Calculated properties

PBE0 predicts that a neutral aluminum-on-arsenic antisite defect (AlAs) (site 2 of 2) in Al<sub>5</sub>P<sub>2</sub>As<sub>3</sub> (#44) (30-atom cell) (remark: doubtful: the moment doesn't fit the electron count, so bands are partly filled on this k-mesh) has a theoretical widest gap near the Fermi level of 0.556 eV, a theoretical gap between filled and empty levels of 0.000 eV, a net spin moment of the cell of 1 μB and a largest spin moment on one atom of 0.084 μB.

HSE06 predicts that carbon substituting for nitrogen (CN) (site 2 of 3) in YSc<sub>4</sub>N<sub>5</sub> (#166) (1 in 15) has a theoretical widest gap near the Fermi level of 0.349 eV and a theoretical gap between filled and empty levels of 0.000 eV.

LDA predicts that antimony substituting for silicon (SbSi) in TiSiC<sub>2</sub> (#160) (1 in 7) has a theoretical widest gap near the Fermi level of 1.193 eV and a theoretical gap between filled and empty levels of 0.000 eV.

PBEsol gives Mg<sub>2</sub>CdZn<sub>3</sub>O<sub>6</sub> (#156) a theoretical widest gap near the Fermi level of 0.393 eV and a theoretical gap between filled and empty levels of 0.393 eV.

HSE06 predicts that SbFeO3 (R3m) has a theoretical widest gap near the Fermi level of 3.429 eV, a theoretical gap between filled and empty levels of 3.429 eV and a largest spin moment on one atom of 4.139 μB.

HSE06@PBE gives a neutral oxygen monovacancy (VO) in calcite CaCO<sub>3</sub> (#167) (40-atom cell) a theoretical widest gap near the Fermi level of 4.886 eV and a theoretical gap between filled and empty levels of 4.886 eV.

r2SCAN gives hydrogen substituting for oxygen (HO) (site 3 of 8) in MgZn<sub>7</sub>O<sub>8</sub> (#6) (1 in 16) a theoretical widest gap near the Fermi level of 2.036 eV and a theoretical gap between filled and empty levels of 0.000 eV.

PBEsol gives chlorine substituting for oxygen (ClO) (5-fold site) in Ba<sub>2</sub>LaNbO<sub>6</sub> (#12) (8.33% Cl) a theoretical widest gap near the Fermi level of 3.170 eV and a theoretical gap between filled and empty levels of 0.000 eV.

In experiments on FeAs2 (Pnnm), the band gap is 0.2 eV (marcasite). LAK gives FeAs2 (Pnnm) a theoretical widest gap near the Fermi level of 0.705 eV and a theoretical gap between filled and empty levels of 0.705 eV.

r²SCAN+rVV10 predicts that neutral hydrogen in an interstitial position (H<sub>i</sub>) in Mo<sub>4</sub>SSe<sub>7</sub> (#156) (36-atom cell) has a theoretical widest gap near the Fermi level of 0.394 eV and a theoretical gap between filled and empty levels of 0.000 eV.

As measured, Si3N4 (P31c) has an optical gap of 5.6 eV (powder, diffuse reflectance edge). PBE0@PBE predicts that alpha-Si<sub>3</sub>N<sub>4</sub> has a theoretical widest gap near the Fermi level of 6.829 eV and a theoretical gap between filled and empty levels of 6.829 eV.

vdW-DF-cx gives Zn<sub>3</sub>InAlO<sub>6</sub> (#160) a theoretical widest gap near the Fermi level of 1.434 eV and a theoretical gap between filled and empty levels of 1.434 eV.

rev-vdW-DF2 gives a neutral selenium-on-sulfur antisite defect (SeS) (site 4 of 4) in W<sub>3</sub>S<sub>4</sub>Se<sub>2</sub> (#156) (36-atom cell) a theoretical widest gap near the Fermi level of 0.823 eV and a theoretical gap between filled and empty levels of 0.823 eV.

PBE0 gives Bi substituting for Te (site 2 of 3) in Be2Zn3Se2Te3 (Cm) (1 in 9) (remark: doubtful) a theoretical widest gap near the Fermi level of 0.971 eV, a net spin moment of the cell of 0.000 μB and a largest spin moment on one atom of 0.000 μB.

LDA gives indium substituting for tin (InSn) in SnGeSeTe (#160) (1 in 7) a theoretical widest gap near the Fermi level of 0.203 eV and a theoretical gap between filled and empty levels of 0.000 eV.

PBE0 predicts that Al<sub>6</sub>PAs<sub>2</sub>Sb<sub>3</sub> (#156) has a theoretical widest gap near the Fermi level of 1.788 eV and a theoretical gap between filled and empty levels of 1.788 eV.

HSE06 gives GeSi2N4 (Pm) a theoretical widest gap near the Fermi level of 5.254 eV and a theoretical gap between filled and empty levels of 5.254 eV.

LDA gives α-ScHO<sub>2</sub> (#62) a theoretical widest gap near the Fermi level of 4.536 eV and a theoretical gap between filled and empty levels of 4.536 eV.

Experimentally, SnSSe (alloy, P-3m1) has a band gap of 1.59 eV (nanostructure, diffuse reflectance). PBE+D3(BJ) predicts that gallium substituting for tin (GaSn) (next to 5 S and 1 Se) in SnSSe (#1) (1 in 8) has a theoretical widest gap near the Fermi level of 0.519 eV and a theoretical gap between filled and empty levels of 0.000 eV.

PBE+rVV10L gives macedonite (PbTiO<sub>3</sub>) (under +2% of biaxial strain in the (001) plane) a theoretical widest gap near the Fermi level of 1.689 eV and a theoretical gap between filled and empty levels of 1.689 eV.

When undoped BiSBr (Pnma) is measured, the band gap is 1.95 eV (experimental value quoted from Springer Materials). HSE06@PBE predicts that tin substituting for bismuth (SnBi) in demicheleite-(Br) (BiSBr) (1 in 8) has a theoretical widest gap near the Fermi level of 1.295 eV, a theoretical gap between filled and empty levels of 0.609 eV, a net spin moment of the cell of 0.998 μB and a largest spin moment on one atom of 0.187 μB.

PBEsol gives a sheet of AuBr a theoretical widest gap near the Fermi level of 1.966 eV and a theoretical gap between filled and empty levels of 1.966 eV.

HSE06 predicts that ThHf<sub>2</sub>O<sub>6</sub> (#162) has a theoretical widest gap near the Fermi level of 6.198 eV and a theoretical gap between filled and empty levels of 6.198 eV.

PBE0@PBE gives CsRb3H4 (Pm-3m) a theoretical widest gap near the Fermi level of 4.108 eV and a theoretical gap between filled and empty levels of 4.108 eV.